First-principles data

Q: What does HSE06 hybrid DFT give for 2H-YCuO2 (P63/mmc)?
A: The ΔH_f is -2.53 eV/atom.

Task: estimate the r2SCAN meta-GGA result for LaSbS (Pnma).
Answer: mean atomic volume 26.6 Å^3/atom

Q: What does r²SCAN+rVV10 give for the (210) antiperovskite Sr₃PbO surface?
A: The electron work function is 2.77 eV.

Task: estimate the r2SCAN meta-GGA result for the (10-11) surface of ZnHfN2 (P3m1).
Answer: specific surface energy 1.49 J m⁻²

Task: estimate the r2SCAN meta-GGA result for the (211) TlTiWO₅F surface (Ima2) (remark: perhaps lowered by a distortion).
Answer: specific surface energy 0.76 J m⁻²

Q: What does r2SCAN meta-GGA give for GdICl₂ (P2₁/m) (remark: the magnetic order is undecided)?
A: The highest magnetic moment on any atom is 6.98 μB, the spontaneous magnetization is 0.68 T and the ferromagnetic stabilization energy relative to the lowest competing magnetic order is 0.0 meV per magnetic atom.

Q: What does r2SCAN meta-GGA give for Ta₈N₁₀H (P4) (treated as non-magnetic)?
A: The ρ_calc is 13.00 g/cm^3, the E_coh per atom is 7.13 eV/atom and the DOS at the Fermi level is 0.255 per eV per atom.

Task: estimate the r2SCAN meta-GGA result for RbKTeO₄ (Ama2).
Answer: ρ_calc 3.60 g/cm^3, energy above the convex hull of competing phases 32 meV per atom and E_coh per atom 3.68 eV/atom

Q: What does r²SCAN+U (on a learned potential's structures, which DFT didn't relax again where its forces were small, with any size correction from that potential's own relaxations) give for NiTi₂O₅ (Cmcm) (remark: here with no correction for the supercell's size)?
A: The 3D percolation barrier for vacancy-mediated O migration is 1.19 eV.

Q: What does r2SCAN meta-GGA give for Bi₃PdTa₁₂O₃₆ (P1)?
A: The computed E_gap is 0.85 eV.

Task: estimate the r²SCAN+rVV10 result for Bi₄As₂Se₃ (P3̄m1).
Answer: elastic shear modulus 20 GPa and tensile modulus 52 GPa

Task: estimate the r2SCAN meta-GGA result for Cu₂GaSe₂S (Cc).
Answer: ΔH_f -0.50 eV/atom

Task: estimate the r2SCAN meta-GGA result for Ti3CuGa2 (Cmmm).
Answer: mean atomic volume 15.2 Å^3/atom

Q: What does r2SCAN meta-GGA give for In16ON16 (P1) (no spin)?
A: The ρ_calc is 6.76 g/cm^3, the E_coh per atom is 3.64 eV/atom and the DOS at the Fermi level is 0.003 per eV per atom.

Task: estimate the r²SCAN+rVV10 result for Tl₂CdSnTe₄ (I4̄2m).
Answer: magnetization M 0.00 Bohr magnetons per atom

Task: estimate the r2SCAN meta-GGA result for garnet Li₃Nd₃W₂O₁₂.
Answer: mean atomic volume 12.2 Å^3/atom

Task: estimate the HSE06 hybrid DFT result for wolframite-type NiMoO4 (P2/c).
Answer: magnetization M 0.00 Bohr magnetons per atom

Q: What does r2SCAN meta-GGA give for the (041) MoBe surface (Cmcm)?
A: The electron work function is 4.50 eV.

Task: estimate the r2SCAN meta-GGA result for the (131) CaAu₂Si surface (Cmcm).
Answer: electron work function 4.03 eV

Task: estimate the RPBE result for the (001) YTi₄Co₅ surface (P4/mmm).
Answer: DFT-RPBE adsorption energy E_ads of O -2.26 eV, DFT-RPBE adsorption energy E_ads of C 2.02 eV and carbon adsorption energy minus oxygen adsorption energy calculated with the RPBE functional 4.273 eV

Q: What does r2SCAN meta-GGA give for 9R-barium manganite?
A: The B_0 is 121 GPa.

Task: estimate the r2SCAN meta-GGA result for the (210) surface of SrPdCu (Pnma) (remark: perhaps lowered by a distortion).
Answer: specific surface energy 0.78 J m⁻²

Task: estimate the r2SCAN meta-GGA result for CaPdCu (Pnma).
Answer: mean atomic volume 19.0 Å^3/atom

Q: What does an estimate of Ce³⁺'s light (r²SCAN+U ΔSCF and a learned potential's force constants) give for Ba2SnS4 (P21/c)?
A: The predicted Stokes shift ΔS of the Ce³⁺ activator is 0.41 eV and the estimated PL linewidth of each Ce(III) doublet component at room temperature is 247 meV.